Computed values

## zinc-blende NbN (F-43m)
GGA-PBE results
density of states within about 0.2 eV of the Fermi level: 0.684 states/eV per atom
mean Fermi velocity: 3.717 10⁵ m/s

## Nb4P2O (P-6m2, No. 187)
GGA-PBEsol results
volume: 15.4 Å³ per atom

## wurtzite CdSe (P63mc, No. 186)
HSE results
computed smallest direct gap: 1.635 eV
experimental value: band gap 1.74 eV (hexagonal)

## rock-salt NaBr (Fm-3m)
GGA-PBE results
bulk modulus: 19 GPa
experimental value: bulk modulus 22.6 GPa (4.2 K)

## SrAl2TiO6 (P4/mmm, No. 123)
rSCAN results
remark: doubtful: it includes the strain energy of another functional's geometry
formation energy: -2.96 eV per atom

## RuCo3 (R-3m, No. 166), (0001) in-plane biaxial strain of -3%, no out-of-plane cell relaxation
GGA-PBEsol results
density of states within about 0.2 eV of the Fermi level: 1.295 states/eV per atom
mean Fermi velocity: 3.235 10⁵ m/s
spin polarisation near the Fermi level: -28.28 %
largest spin moment on one atom: 1.537 μB
energy relative to the unstrained cell: 45.97 meV/atom
mean in-plane stress, positive in tension: -23.55 GPa

## In3GaSe3S (P3m1, No. 156), (0001) in-plane biaxial strain of +2%, no out-of-plane cell relaxation
LDA results
remark: doubtful: the k-points may have missed a band edge, or a crossing of bands
computed band gap: 0.20 eV

## CaCO3 (Ama2), +2% biaxial strain in the (001) plane
GGA-PBE results
computed band gap: 4.70 eV

## BaSrHf2O6 (P4/mmm, No. 123), +1.6% biaxial strain parallel to (110)
GGA-PBEsol results
strain normal to the (110) plane: -1.224 %

## Na3LiNb4O12 (C2), +0.75% biaxial strain in the (001) plane
PET-MAD-S 1.6 (machine-learned potential) results
energy relative to the unstrained cell: 1.138 meV/atom
mean in-plane stress, positive in tension: 1.818 GPa

## KLaHf2O6 (Amm2, No. 38)
HSE results
computed band gap: 5.10 eV

## NbZrN2 (P3m1, No. 156)
GGA-PBEsol results
density of states within about 0.2 eV of the Fermi level: 0.707 states/eV per atom
mean Fermi velocity: 2.892 10⁵ m/s

## Li6HgCl8 (Fm-3m)
MACE-MPA-0 (machine-learned potential) results
volume: 19.3 Å³ per atom

## Cu2CdHfO4 (C2/m)
GGA-PBE results
computed smallest direct gap: 1.423 eV

## In2SeS (R3m, No. 160), under an applied pressure of 6 GPa
LDA results
volume: 23.7 Å³ per atom

## CdZnSeTe (R3m, No. 160)
GGA-PBE results
volume: 29.6 Å³ per atom

## TiNbRu2 (Fm-3m, No. 225), under an applied pressure of 15 GPa
GGA-PBEsol results
volume: 14.0 Å³ per atom

## Bi2Se2Te, freestanding sheet, biaxially strained in plane by +0.8%
r²SCAN results
electron affinity: 4.69 eV

## SmCrGe3 (P63/mmc)
GGA-PBEsol results
density: 7.855 g/cm³
mean distance to the nearest neighbour: 2.567 Å
lattice constant a: 6.056 Å
lattice constant c: 5.595 Å
mean distance from the Sm site to its 12 nearest neighbours: 3.103 Å

## Zr3Se4Te2 (P3m1)
optB88-vdW results
formation energy: -1.29 eV per atom

## 1T-SnSe2
LDA results
computed band gap: 0.48 eV
experimental value: band gap 1.0 eV (n-type)

## GeSi11 (C2), +0.75% shear strain between [100] and [010]
GGA-PBEsol results
remark: doubtful
electron effective mass: 0.26 electron masses

## TaSnS3Se (P3m1, No. 156)
LDA results
density of states within about 0.2 eV of the Fermi level: 0.361 states/eV per atom

## PbSi3C4 (P3m1, No. 156)
GW (G₀W₀@PBE) results
computed band gap: 1.26 eV

## K2PtSi2 (P-3m1, No. 164)
GGA-PBE results
formation energy: -0.03 eV per atom

## InSn3 (Fm-3m), -0.8% uniaxial strain along [111]
GGA-PBEsol results
density of states within about 0.2 eV of the Fermi level: 0.581 states/eV per atom
energy relative to the unstrained cell: 0.341 meV/atom
uniaxial stress, positive in tension: -0.161 GPa

## B2 NiZn
PBE+SOC results
density of states within about 0.2 eV of the Fermi level: 0.608 states/eV per atom
mean Fermi velocity: 4.647 10⁵ m/s

## W3MoO12 (P4mm, No. 99), (001) in-plane biaxial strain of +1.5%, no out-of-plane cell relaxation
PET-MAD-S 1.6 (machine-learned potential) results
energy relative to the unstrained cell: 8.704 meV/atom
mean in-plane stress, positive in tension: 6.500 GPa

## zinc-blende CdTe (F-43m), -1.2% biaxial strain in the (001) plane
B3LYP results
computed smallest direct gap: 1.534 eV
experimental value: unstrained CdTe (F-43m): band gap 1.45 eV (bulk)

## NbRuB (P-62m, No. 189)
PET-OMat-S (machine-learned potential) results
volume: 12.4 Å³ per atom

## WCr2B3 (Amm2, No. 38)
GGA-PBEsol results
density of states within about 0.4 eV of the Fermi level: 0.633 states/eV per atom

## Au4SnSb (R3, No. 146)
r²SCAN results
volume: 20.8 Å³ per atom